Relaxed structures from a DFT study of Mg on Bi's site in Bi2Se3 (R-3m)

They can include metastable forms and reference structures, such as a clean host or a free molecule. Learned potentials proposed many of the starting structures, and made any amorphous part.

A periodic cell (Bi19MgSe30, charge -1), relaxed in r2SCAN+rVV10:
50
Lattice="-10.3616 3.5894 0 -4.1447 -4.7858 -9.76 -6.217 -5.9823 9.76" pbc="T T T"
Bi -12.436 -2.397 -7.825
Bi -8.295 -2.386 -7.826
Se -14.517 -3.593 -6.277
Se -10.353 -3.585 -6.277
Se -6.234 -3.588 -6.281
Se -12.431 0.018 -6.277
Se -16.589 -4.794 -3.478
Se -12.452 -4.794 -3.471
Se -8.292 -4.79 -3.47
Se -14.514 -1.207 -3.485
Se -6.219 -1.21 -3.467
Se -10.345 -1.219 -3.447
Bi -18.672 -5.986 -1.92
Bi -14.526 -5.958 -1.902
Bi -10.369 -5.98 -1.924
Bi -6.214 -5.985 -1.918
Bi -12.438 -2.394 -1.902
Bi -8.268 -2.403 -1.889
Bi -4.14 -2.397 -1.923
Bi -10.383 1.182 -1.892
Se -16.59 -7.185 -0.008
Se -12.438 -7.188 -0.011
Se -8.3 -7.185 -0.005
Se -10.364 -3.589 -0.013
Se -14.511 -3.504 0.037
Se -8.29 0.008 -0.011
Se -4.15 0.008 -0.006
Se -6.128 -3.637 0.053
Se -12.531 -0.058 0.056
Mg -14.499 -1.186 1.833
Bi -10.37 -8.371 1.945
Bi -8.229 -4.802 1.95
Bi -16.559 -4.724 1.944
Bi -12.437 -4.727 1.943
Bi -10.409 -1.226 1.94
Bi -6.186 -1.247 1.94
Bi -2.116 -1.247 1.934
Se -6.08 -5.904 3.348
Se -12.552 -2.319 3.347
Se -4.143 -2.524 3.351
Se -14.499 -5.953 3.487
Se -10.354 -5.963 3.486
Se -8.285 -2.4 3.49
Se -8.285 -7.195 6.278
Se -14.552 -3.61 6.288
Se -10.378 -3.566 6.284
Se -6.222 -3.593 6.271
Bi -12.457 -4.775 7.842
Bi -8.304 -4.774 7.825
Se -6.215 -5.976 9.753

A periodic cell (Bi19MgSe30, charge +1), relaxed in r2SCAN+rVV10:
50
Lattice="-10.3616 3.5894 0 -4.1447 -4.7858 -9.76 -6.217 -5.9823 9.76" pbc="T T T"
Bi -8.27 -2.472 -7.824
Bi -12.394 -2.314 -7.764
Se -10.34 -3.584 -6.254
Se -6.194 -3.589 -6.256
Se -12.39 0.084 -6.253
Se -14.478 -3.543 -6.239
Se -16.594 -4.805 -3.495
Se -12.443 -4.814 -3.482
Se -8.301 -4.787 -3.497
Se -14.479 -1.221 -3.516
Se -10.349 -1.213 -3.467
Se -6.225 -1.19 -3.485
Bi -12.478 -2.38 -1.982
Bi -8.286 -2.415 -1.959
Bi -4.136 -2.374 -1.961
Bi -18.663 -5.979 -1.894
Bi -10.365 -6.021 -1.941
Bi -6.23 -6.003 -1.943
Bi -14.528 -5.934 -1.915
Bi -10.406 1.199 -1.893
Se -10.366 -10.735 -0.009
Se -16.58 -7.162 0.036
Se -12.428 -7.164 0.003
Se -8.262 -7.165 0.01
Se -6.147 -3.612 0.006
Se -14.507 -3.524 -0.027
Se -12.508 -0.06 0.032
Se -4.113 -0.049 -0.007
Se -10.268 -3.64 0.119
Se -8.446 -0.037 0.135
Mg -14.519 -0.953 1.535
Bi -10.353 -8.347 1.944
Bi -16.483 -4.781 1.913
Bi -12.577 -4.819 1.935
Bi -8.394 -4.686 1.859
Bi -2.083 -1.206 1.95
Bi -10.298 -1.042 1.907
Bi -6.145 -1.229 1.961
Se -4.126 -2.497 3.331
Se -13.318 -2.439 3.447
Se -14.52 -6.093 3.483
Se -10.396 -5.909 3.46
Se -15.724 -2.407 3.45
Se -8.304 -2.352 3.464
Se -8.246 -7.154 6.236
Se -10.443 -3.59 6.268
Se -6.218 -3.611 6.255
Se -14.516 -3.666 6.411
Bi -12.386 -4.777 7.849
Bi -8.277 -4.783 7.824

A periodic cell (Bi19MgSe30, charge +1), relaxed in r2SCAN+rVV10:
50
Lattice="-10.3616 3.5894 0 -4.1447 -4.7858 -9.76 -6.217 -5.9823 9.76" pbc="T T T"
Bi -12.46 -2.478 -7.834
Bi -8.304 -2.44 -7.816
Se -14.528 -3.617 -6.266
Se -10.357 -3.638 -6.276
Se -6.232 -3.623 -6.266
Se -12.503 -0.113 -6.251
Se -16.582 -4.809 -3.49
Se -12.446 -4.79 -3.45
Se -8.299 -4.818 -3.487
Se -14.522 -1.259 -3.459
Se -10.329 -1.26 -3.474
Se -6.222 -1.214 -3.449
Bi -10.221 1.21 -2.014
Bi -18.643 -5.96 -1.878
Bi -10.352 -5.958 -1.888
Bi -6.257 -6.044 -1.924
Bi -14.527 -5.941 -1.901
Bi -4.249 -2.491 -1.893
Bi -12.447 -2.411 -1.887
Bi -8.316 -2.427 -1.929
Se -8.324 0.013 -0.083
Se -12.442 -7.249 -0.022
Se -8.294 -7.191 0.034
Se -5.971 -3.606 -0.044
Se -12.386 0.015 -0.046
Se -4.13 -0.022 -0.005
Se -16.586 -7.12 0.07
Se -10.303 -3.631 0.073
Se -14.57 -3.41 0.131
Mg -14.199 -1.044 1.525
Bi -10.421 -8.434 1.918
Bi -12.566 -4.697 1.913
Bi -6.169 -1.254 1.926
Bi -2.099 -1.259 1.924
Bi -10.403 -1.232 1.953
Bi -16.675 -4.872 2.078
Bi -8.423 -4.867 2.142
Se -4.176 -2.63 3.271
Se -12.629 -2.298 3.307
Se -14.523 -6.002 3.515
Se -10.497 -5.957 3.512
Se -8.307 -2.402 3.5
Se -6.659 -6.235 4.066
Se -8.004 -7.013 5.873
Se -14.396 -3.586 6.274
Se -10.361 -3.505 6.291
Se -6.18 -3.527 6.288
Bi -8.243 -4.682 7.786
Bi -12.383 -4.79 7.871
Se -6.22 -5.986 9.745

A periodic cell (Bi37MgSe57, charge -1), relaxed in r2SCAN+rVV10:
95
Lattice="-4.1447 9.5717 -9.76 -14.5063 3.5894 0 -4.1447 11.9646 9.76" pbc="T T T"
Se -4.146 9.571 -9.748
Bi -16.582 11.961 -7.819
Bi -12.43 11.977 -7.817
Bi -8.294 11.979 -7.822
Se -4.147 7.17 -6.267
Se -14.505 10.772 -6.263
Se -10.362 10.769 -6.267
Se -6.222 10.772 -6.268
Se -16.582 14.359 -6.265
Se -12.427 14.37 -6.262
Se -8.286 14.378 -6.26
Se -10.358 5.979 -3.479
Se -6.208 5.983 -3.469
Se -16.582 9.573 -3.47
Se -12.431 9.57 -3.481
Se -8.281 9.574 -3.47
Se -4.14 9.57 -3.478
Se -10.33 13.142 -3.459
Se -14.505 13.164 -3.469
Se -6.211 13.154 -3.47
Se -16.575 16.741 -3.466
Se -12.453 16.731 -3.46
Se -8.291 16.752 -3.483
Bi -12.434 4.782 -1.927
Bi -8.282 4.785 -1.919
Bi -4.139 4.81 -1.894
Bi -14.503 8.369 -1.924
Bi -10.356 8.378 -1.92
Bi -6.203 8.382 -1.905
Bi -16.571 11.968 -1.908
Bi -12.42 11.958 -1.908
Bi -8.264 11.954 -1.896
Bi -18.645 15.546 -1.905
Bi -14.514 15.541 -1.9
Bi -10.357 15.542 -1.906
Bi -6.226 15.555 -1.923
Bi -16.576 19.145 -1.922
Bi -12.441 19.132 -1.921
Bi -8.298 19.141 -1.929
Se -10.362 3.585 0.007
Se -6.218 3.581 -0.001
Se -2.071 3.58 0
Se -12.434 7.174 0.004
Se -8.293 7.173 -0.001
Se -14.498 10.758 -0.001
Se -10.363 10.766 -0.001
Se -12.422 14.353 0.007
Se -8.294 14.356 0.004
Se -18.651 17.949 0.005
Se -14.502 17.95 0.007
Se -10.362 17.942 0.017
Se -20.726 21.533 0.011
Se -16.578 21.535 0.011
Se -12.436 21.535 0.016
Se -4.143 7.274 0.054
Se -6.129 10.713 0.057
Se -16.662 14.303 0.058
Mg -4.143 9.571 1.822
Bi -14.514 5.997 1.942
Bi -10.363 13.139 1.944
Bi -12.455 16.729 1.938
Bi -8.285 16.725 1.942
Bi -18.654 20.327 1.95
Bi -14.524 20.321 1.942
Bi -10.369 20.332 1.938
Bi -10.355 5.984 1.95
Bi -6.194 6.047 1.954
Bi -16.595 9.634 1.951
Bi -12.424 9.566 1.952
Bi -8.219 9.551 1.958
Bi -14.573 13.135 1.95
Bi -6.175 13.1 1.951
Bi -16.63 16.69 1.95
Se -6.092 8.442 3.366
Se -16.704 12.033 3.361
Se -18.653 15.402 3.362
Se -14.508 8.388 3.498
Se -10.346 8.369 3.498
Se -8.275 11.949 3.504
Se -12.442 11.955 3.496
Se -14.525 15.534 3.5
Se -10.367 15.541 3.494
Se -6.21 15.534 3.496
Se -16.591 19.126 3.498
Se -12.44 19.133 3.495
Se -14.51 10.765 6.279
Se -10.359 10.765 6.281
Se -6.218 10.761 6.278
Se -16.58 14.351 6.277
Se -12.432 14.352 6.282
Se -8.288 14.385 6.3
Se -18.65 17.935 6.277
Bi -14.508 13.157 7.834
Bi -10.358 13.168 7.849
Bi -6.218 13.163 7.843

A periodic cell (Bi37MgSe57, charge +1), relaxed in r2SCAN+rVV10:
95
Lattice="-4.1447 9.5717 -9.76 -14.5063 3.5894 0 -4.1447 11.9646 9.76" pbc="T T T"
Bi -12.456 11.897 -7.837
Bi -16.592 11.959 -7.822
Bi -8.29 11.976 -7.803
Se -4.151 7.17 -6.272
Se -14.52 10.74 -6.269
Se -10.362 10.736 -6.286
Se -6.226 10.759 -6.265
Se -12.491 14.258 -6.251
Se -16.599 14.351 -6.264
Se -8.304 14.347 -6.244
Se -12.126 16.943 -3.878
Se -10.346 6.001 -3.484
Se -6.216 5.991 -3.462
Se -16.597 9.556 -3.491
Se -12.42 9.579 -3.468
Se -8.287 9.565 -3.472
Se -4.171 9.551 -3.498
Se -14.504 13.131 -3.479
Se -10.297 13.117 -3.461
Se -6.228 13.155 -3.501
Se -16.582 16.732 -3.506
Se -8.194 16.765 -3.501
Bi -16.618 11.914 -1.956
Bi -18.71 15.549 -1.965
Bi -10.22 15.563 -1.961
Bi -12.35 19.268 -1.982
Bi -12.426 4.798 -1.942
Bi -8.297 4.818 -1.906
Bi -4.16 4.82 -1.891
Bi -14.495 8.389 -1.927
Bi -10.355 8.376 -1.908
Bi -6.228 8.375 -1.895
Bi -8.264 11.936 -1.911
Bi -12.42 11.975 -1.902
Bi -14.611 15.498 -1.948
Bi -6.157 15.572 -1.932
Bi -16.544 19.154 -1.942
Bi -8.251 19.187 -1.936
Se -16.459 14.429 -0.118
Se -8.318 14.391 -0.057
Se -14.478 17.944 -0.063
Se -14.498 3.605 -0.002
Se -10.37 3.604 0.017
Se -2.073 3.62 0.023
Se -12.44 7.186 0.019
Se -8.292 7.191 0.048
Se -14.528 10.787 -0.011
Se -12.413 14.379 -0.039
Se -18.619 17.943 -0.029
Se -10.346 17.959 -0.042
Se -20.716 21.547 -0.017
Se -16.574 21.521 -0.028
Se -12.428 21.515 -0.034
Se -6.223 3.67 0.081
Se -4.162 7.38 0.126
Se -10.307 10.746 0.061
Se -6.064 10.685 0.091
Mg -3.892 9.728 1.515
Bi -10.415 5.957 1.917
Bi -12.512 9.593 1.928
Bi -16.641 9.674 1.938
Bi -6.166 13.086 1.917
Bi -10.38 13.184 1.925
Bi -8.282 16.744 1.925
Bi -16.563 16.779 1.932
Bi -12.424 16.756 1.893
Bi -18.67 20.313 1.928
Bi -14.505 20.31 1.913
Bi -10.355 20.331 1.924
Bi -14.539 6.016 1.954
Bi -14.493 13.177 1.95
Bi -6.318 5.92 2.059
Bi -8.397 9.543 2.071
Se -16.754 12.129 3.274
Se -18.629 15.354 3.252
Se -14.542 8.413 3.5
Se -10.473 8.395 3.509
Se -12.443 11.988 3.499
Se -8.293 11.997 3.493
Se -6.212 15.53 3.469
Se -14.491 15.579 3.478
Se -10.363 15.575 3.475
Se -16.582 19.142 3.493
Se -12.429 19.138 3.471
Se -6.661 8.135 4.05
Se -14.485 10.792 6.249
Se -10.335 10.855 6.263
Se -6.165 10.88 6.262
Se -16.558 14.386 6.251
Se -12.423 14.397 6.277
Se -8.289 14.447 6.315
Se -18.637 17.969 6.263
Bi -14.494 13.171 7.804
Bi -10.371 13.201 7.835
Bi -6.184 13.242 7.861

A periodic cell (Bi19MgSe30, charge +1), relaxed in HSE06 with forces of up to 0.13 eV/Å left:
50
Lattice="-10.3616 3.5894 0 -4.1447 -4.7858 -9.76 -6.217 -5.9823 9.76" pbc="T T T"
Bi -12.462 -2.478 -7.846
Bi -8.3 -2.449 -7.833
Se -14.529 -3.617 -6.304
Se -10.355 -3.639 -6.317
Se -6.226 -3.617 -6.31
Se -12.502 -0.116 -6.283
Se -16.583 -4.81 -3.442
Se -12.454 -4.785 -3.407
Se -8.301 -4.815 -3.439
Se -14.527 -1.267 -3.423
Se -10.328 -1.26 -3.437
Se -6.235 -1.215 -3.416
Bi -10.205 1.218 -2.015
Bi -18.651 -5.96 -1.856
Bi -10.354 -5.957 -1.874
Bi -6.26 -6.046 -1.907
Bi -14.528 -5.946 -1.889
Bi -4.271 -2.499 -1.873
Bi -12.46 -2.407 -1.866
Bi -8.327 -2.42 -1.918
Se -5.963 -3.601 -0.051
Se -8.336 0.025 -0.097
Se -12.438 -7.266 -0.03
Se -8.297 -7.199 0.025
Se -12.375 0.024 -0.046
Se -4.13 -0.023 -0.001
Se -16.59 -7.12 0.073
Se -10.304 -3.633 0.078
Se -14.567 -3.404 0.139
Mg -14.183 -1.045 1.504
Bi -10.415 -8.44 1.899
Bi -12.567 -4.685 1.901
Bi -6.158 -1.251 1.913
Bi -2.101 -1.261 1.907
Bi -10.405 -1.235 1.942
Bi -16.682 -4.89 2.068
Bi -8.443 -4.873 2.142
Se -4.17 -2.612 3.24
Se -12.607 -2.302 3.285
Se -14.522 -6.001 3.471
Se -10.496 -5.959 3.481
Se -8.307 -2.411 3.463
Se -6.672 -6.249 4.05
Se -7.971 -6.99 5.855
Se -14.392 -3.592 6.308
Se -10.361 -3.497 6.339
Se -6.183 -3.524 6.322
Bi -8.234 -4.674 7.792
Bi -12.388 -4.802 7.89
Se -6.22 -5.983 9.747

A periodic cell (Bi19MgSe30, charge -1), relaxed in HSE06:
50
Lattice="-10.3616 3.5894 0 -4.1447 -4.7858 -9.76 -6.217 -5.9823 9.76" pbc="T T T"
Bi -12.435 -2.399 -7.845
Bi -8.287 -2.383 -7.844
Se -14.517 -3.591 -6.328
Se -10.349 -3.584 -6.338
Se -6.233 -3.59 -6.331
Se -12.431 0.018 -6.336
Se -16.585 -4.789 -3.418
Se -12.457 -4.793 -3.422
Se -8.296 -4.79 -3.409
Se -14.515 -1.208 -3.436
Se -10.349 -1.22 -3.391
Se -6.221 -1.208 -3.42
Bi -18.679 -5.988 -1.902
Bi -14.525 -5.964 -1.885
Bi -10.377 -5.981 -1.906
Bi -6.212 -5.978 -1.896
Bi -12.444 -2.395 -1.882
Bi -8.271 -2.395 -1.876
Bi -4.15 -2.4 -1.904
Bi -10.376 1.192 -1.878
Se -10.361 -10.76 -0.007
Se -16.591 -7.188 -0.009
Se -12.437 -7.191 -0.014
Se -8.3 -7.185 -0.005
Se -10.366 -3.586 -0.014
Se -14.51 -3.506 0.037
Se -8.29 0.008 -0.014
Se -4.15 0.008 -0.006
Se -6.136 -3.633 0.05
Se -12.522 -0.054 0.051
Mg -14.497 -1.188 1.803
Bi -10.373 -8.371 1.927
Bi -8.218 -4.801 1.933
Bi -16.551 -4.723 1.927
Bi -12.438 -4.732 1.923
Bi -6.182 -1.256 1.919
Bi -2.116 -1.252 1.917
Bi -10.408 -1.224 1.924
Se -6.088 -5.912 3.308
Se -4.142 -2.514 3.304
Se -12.538 -2.329 3.298
Se -10.348 -5.961 3.431
Se -14.498 -5.95 3.441
Se -8.279 -2.401 3.437
Se -8.297 -7.197 6.338
Se -14.55 -3.613 6.337
Se -10.376 -3.567 6.338
Se -6.228 -3.592 6.322
Bi -8.304 -4.77 7.848
Bi -12.462 -4.775 7.863

A periodic cell (Bi19MgSe30, net moment 1 μB), relaxed in HSE06:
50
Lattice="-10.3616 3.5894 0 -4.1447 -4.7858 -9.76 -6.217 -5.9823 9.76" pbc="T T T"
Bi -12.442 -2.398 -7.828
Bi -8.305 -2.378 -7.833
Se -14.519 -3.597 -6.292
Se -10.358 -3.583 -6.294
Se -6.253 -3.581 -6.305
Se -12.454 0.024 -6.31
Se -16.573 -4.791 -3.456
Se -12.454 -4.789 -3.457
Se -14.523 -1.206 -3.461
Se -8.294 -4.791 -3.449
Se -10.35 -1.225 -3.415
Se -6.217 -1.216 -3.432
Bi -18.658 -5.995 -1.91
Bi -14.513 -5.967 -1.907
Bi -10.366 -5.981 -1.925
Bi -6.208 -5.979 -1.913
Bi -12.437 -2.391 -1.895
Bi -8.269 -2.401 -1.888
Bi -4.141 -2.403 -1.911
Bi -10.37 1.181 -1.879
Se -20.707 -7.169 -0.002
Se -16.593 -7.187 -0.009
Se -12.447 -7.196 -0.02
Se -8.321 -7.188 -0.016
Se -10.38 -3.589 -0.022
Se -14.527 -3.516 0.034
Se -8.271 0.018 -0.008
Se -4.132 0.012 0.007
Se -6.13 -3.639 0.057
Se -12.508 -0.049 0.056
Mg -14.506 -1.189 1.801
Bi -10.38 -8.357 1.935
Bi -8.229 -4.793 1.939
Bi -16.569 -4.712 1.931
Bi -12.446 -4.719 1.926
Bi -6.183 -1.255 1.94
Bi -10.414 -1.229 1.935
Bi -2.121 -1.249 1.937
Se -6.097 -5.909 3.314
Se -4.138 -2.513 3.334
Se -12.544 -2.32 3.313
Se -10.364 -5.955 3.45
Se -14.521 -5.94 3.453
Se -8.276 -2.402 3.469
Se -8.284 -7.206 6.321
Se -14.526 -3.618 6.325
Se -10.356 -3.577 6.316
Se -6.208 -3.596 6.3
Bi -8.292 -4.78 7.84
Bi -12.451 -4.786 7.864

A periodic cell (Bi19MgSe30, charge +1), relaxed in DD-RSH-CAM:
50
Lattice="-10.3616 3.5894 0 -4.1447 -4.7858 -9.76 -6.217 -5.9823 9.76" pbc="T T T"
Bi -12.46 -2.475 -7.841
Bi -8.3 -2.446 -7.827
Se -14.527 -3.614 -6.289
Se -10.352 -3.637 -6.303
Se -6.226 -3.618 -6.296
Se -12.5 -0.11 -6.271
Se -16.585 -4.812 -3.456
Se -8.302 -4.815 -3.452
Se -12.455 -4.785 -3.423
Se -14.526 -1.263 -3.436
Se -10.328 -1.261 -3.45
Se -6.227 -1.216 -3.429
Bi -10.212 1.216 -2.015
Bi -18.652 -5.962 -1.863
Bi -10.357 -5.96 -1.88
Bi -6.259 -6.042 -1.913
Bi -14.527 -5.946 -1.895
Bi -4.259 -2.493 -1.88
Bi -12.458 -2.407 -1.873
Bi -8.321 -2.419 -1.922
Se -5.962 -3.601 -0.051
Se -8.336 0.021 -0.092
Se -12.441 -7.262 -0.028
Se -8.297 -7.197 0.025
Se -12.378 0.019 -0.043
Se -4.131 -0.024 0.001
Se -16.588 -7.12 0.071
Se -10.305 -3.631 0.076
Se -14.568 -3.405 0.137
Mg -14.187 -1.049 1.506
Bi -10.414 -8.436 1.906
Bi -12.563 -4.69 1.906
Bi -6.162 -1.252 1.918
Bi -2.101 -1.263 1.914
Bi -10.406 -1.235 1.949
Bi -16.677 -4.882 2.069
Bi -8.435 -4.869 2.14
Se -4.174 -2.625 3.245
Se -12.619 -2.3 3.291
Se -14.521 -5.998 3.488
Se -10.489 -5.956 3.496
Se -8.307 -2.41 3.479
Se -6.666 -6.242 4.056
Se -7.978 -6.996 5.854
Se -14.399 -3.594 6.295
Se -10.362 -3.501 6.326
Se -6.186 -3.529 6.309
Bi -8.237 -4.679 7.791
Bi -12.391 -4.8 7.885
Se -6.221 -5.985 9.75

A periodic cell (Bi19MgSe30, charge -1), relaxed in DD-RSH-CAM:
50
Lattice="-10.3616 3.5894 0 -4.1447 -4.7858 -9.76 -6.217 -5.9823 9.76" pbc="T T T"
Bi -12.436 -2.4 -7.839
Bi -8.287 -2.382 -7.839
Se -14.516 -3.59 -6.311
Se -10.348 -3.584 -6.322
Se -6.233 -3.59 -6.316
Se -12.431 0.02 -6.32
Se -14.515 -1.21 -3.453
Se -16.586 -4.79 -3.434
Se -12.458 -4.794 -3.438
Se -8.296 -4.791 -3.424
Se -10.349 -1.221 -3.405
Se -6.22 -1.208 -3.434
Bi -18.679 -5.988 -1.908
Bi -14.525 -5.963 -1.89
Bi -10.377 -5.981 -1.911
Bi -6.212 -5.978 -1.902
Bi -12.445 -2.395 -1.887
Bi -8.27 -2.396 -1.88
Bi -4.149 -2.4 -1.91
Bi -10.378 1.191 -1.882
Se -10.361 -10.761 -0.006
Se -16.591 -7.187 -0.009
Se -12.437 -7.19 -0.014
Se -8.3 -7.185 -0.005
Se -10.366 -3.586 -0.013
Se -14.51 -3.504 0.038
Se -8.291 0.007 -0.014
Se -4.15 0.008 -0.005
Se -6.134 -3.634 0.052
Se -12.525 -0.055 0.053
Mg -14.498 -1.188 1.808
Bi -10.373 -8.371 1.933
Bi -8.218 -4.8 1.938
Bi -16.55 -4.724 1.932
Bi -12.439 -4.733 1.928
Bi -6.183 -1.256 1.925
Bi -2.115 -1.252 1.922
Bi -10.407 -1.223 1.93
Se -6.082 -5.909 3.319
Se -4.141 -2.518 3.314
Se -12.543 -2.326 3.307
Se -10.348 -5.96 3.447
Se -14.497 -5.949 3.459
Se -8.28 -2.4 3.455
Se -8.296 -7.198 6.322
Se -14.551 -3.614 6.321
Se -10.376 -3.568 6.322
Se -6.228 -3.593 6.306
Bi -8.303 -4.77 7.842
Bi -12.461 -4.774 7.858

A periodic cell (Bi19MgSe30, net moment 1 μB), relaxed in DD-RSH-CAM:
50
Lattice="-10.3616 3.5894 0 -4.1447 -4.7858 -9.76 -6.217 -5.9823 9.76" pbc="T T T"
Bi -12.442 -2.399 -7.822
Bi -8.304 -2.376 -7.828
Se -14.519 -3.596 -6.277
Se -10.357 -3.583 -6.28
Se -6.253 -3.581 -6.292
Se -12.454 0.025 -6.296
Se -16.575 -4.791 -3.47
Se -12.455 -4.789 -3.471
Se -8.295 -4.792 -3.462
Se -14.523 -1.207 -3.477
Se -10.351 -1.227 -3.428
Se -6.216 -1.216 -3.445
Bi -18.659 -5.995 -1.915
Bi -14.514 -5.965 -1.912
Bi -10.367 -5.98 -1.93
Bi -6.208 -5.979 -1.918
Bi -12.438 -2.391 -1.9
Bi -8.269 -2.402 -1.892
Bi -4.141 -2.404 -1.916
Bi -10.371 1.179 -1.883
Se -20.708 -7.17 -0.002
Se -16.593 -7.186 -0.009
Se -12.448 -7.195 -0.021
Se -8.321 -7.188 -0.016
Se -10.379 -3.589 -0.022
Se -14.528 -3.514 0.034
Se -8.271 0.017 -0.008
Se -4.132 0.012 0.008
Se -6.128 -3.639 0.058
Se -12.51 -0.05 0.058
Mg -14.506 -1.189 1.806
Bi -10.38 -8.356 1.94
Bi -8.229 -4.793 1.944
Bi -16.568 -4.712 1.936
Bi -12.446 -4.72 1.931
Bi -6.184 -1.256 1.946
Bi -10.413 -1.229 1.941
Bi -2.119 -1.25 1.943
Se -6.09 -5.905 3.324
Se -4.137 -2.519 3.343
Se -12.549 -2.316 3.322
Se -10.364 -5.952 3.464
Se -14.52 -5.939 3.468
Se -8.276 -2.401 3.486
Se -8.283 -7.207 6.306
Se -14.527 -3.619 6.311
Se -10.355 -3.578 6.303
Se -6.208 -3.596 6.286
Bi -8.291 -4.781 7.834
Bi -12.451 -4.786 7.859
